Simulation summary

| formula | space group | system | lab value | method | result |
|---|---|---|---|---|---|
| Ni3Sn | I4/mmm | - | Ni3Sn (P63/mmc): band gap = 0 eV (a metal, no gap) | HSE06 hybrid DFT | computed band gap E_g 0.00 eV |
| NaNCO | Cm | - | - | HSE06 hybrid DFT | computed band gap E_g 6.13 eV |
| CuCoFe2B4 | Imm2 | -2.4% axial strain along [100] at fixed cross-section | - | DFT (PBEsol) | mean NN distance 1.931 Å; shortest Fe nearest-neighbour distance 1.994 Å; largest Fe–ligand distance in the first coordination shell 2.135 Å |
| SeO2Br2 | P4/mmm | - | - | HSE06 hybrid DFT | computed band gap E_g 0.00 eV |